Computed values

PET-OMat-S (machine-learned potential) run on Al3PAs2 in P3m1, neutral As-on-P antisite, 24-atom cell, from the pure elements finished: E_form = 0.3 eV
revPBE run on BeTiNi₂ in P4/mmm, tungsten-for-titanium substitution (WTi), 25% W-doped finished: density of states N(E) averaged over approximately EF ± 0.4 eV = 0.611 states/eV per atom
DFT (LDA) run on Cd₃In₂SnO₈ in Cm finished: D_calc = 6.971 g cm⁻³, mean nearest-neighbor separation = 2.103 Å, a-axis length = 18.20 Å, unit cell dimension b = 3.416 Å, length of lattice vector c = 6.273 Å, β (conventional cell) = 96.50 °
DFT-PBEsol run on beta-NiAl(110) surface, thickness t = 10.1 Å finished: work function = 4.8 eV; vs experiment: work function 4.81 eV (CsCl structure (B2), (110) face, photoemission low-energy cutoff)
SevenNet-l3i5 (machine-learned potential) run on W₂MoSi₆ in C2/m, neutral silicon vacancy defect (VSi) (next to 3 Mo, 5 Si and 2 W), relative to the pure elements, supercell of 27 atoms finished: E_form = 1.2 eV
rev-vdW-DF2 run on PbBrI in P3m1, 2D sheet, 1L finished: mean nearest-neighbor separation = 3.123 Å, thickness between the outermost atoms = 3.603 Å, a-axis length = 4.477 Å
DFT-PBE run on MgZn₃O₄(010) surface in Amm2, thickness t = 7.9 Å finished: ionization potential (IP) = 5.9 eV
DFT-PBE run on Sn2GeSi in P3m1 finished: elastic stiffness coefficient c13 = 28.99 GPa, elastic stiffness coefficient c33 = 101.5 GPa, elastic stiffness coefficient c44 = 22.22 GPa
DFT (LDA) run on Al2CO in P-6m2, (11-20) surface, 5.1 Å film finished: ionization potential (IP) = 5.1 eV
DFT (LDA) run on MgZnSe2 in P63mc, (10-10) surface, 7.2 Å film (remark: doubtful: it includes the strain energy of another functional's geometry) finished: specific surface energy = 0.5 J m⁻²
r2SCAN+rVV10 run on CsI3 in Pnma, (010) surface, 10.2 Å film finished: EA = 3.8 eV
DFT-r2SCAN run on CuPt-ordered GaInAs₂(11-20) surface in R3m, thickness t = 4.2 Å finished: ionization potential (IP) = 5.4 eV
DFT (LDA) run on MnCoSi(010) surface in Pnma, thickness t = 5.3 Å finished: net magnetization = 1.2 Bohr magnetons per atom
TPSS run on HfSiO4 in P63mc, (10-10) surface, 5.1 Å film (remark: doubtful: it includes the strain energy of another functional's geometry) finished: specific surface energy = 0.4 J m⁻²
DFT-PBEsol run on ZrTiO₄ in P2/c finished: a-axis length = 5.476 Å, unit cell dimension b = 5.493 Å, length of lattice vector c = 5.755 Å, D_calc = 4.407 g cm⁻³, mean nearest-neighbor separation = 1.947 Å, β (conventional cell) = 117.9 °; vs experiment: ZrTiO4 (orthorhombic, Pbcn): density 5.15 g/cm³ (theoretical density from unit cell)
DFT-PBE run on MgScB₄ in Pmmm, neutral boron interstitial (Bᵢ), relative to the pure elements, supercell of 24 atoms (remark: doubtful: it includes the strain energy of another functional's geometry) finished: E_form = 3.7 eV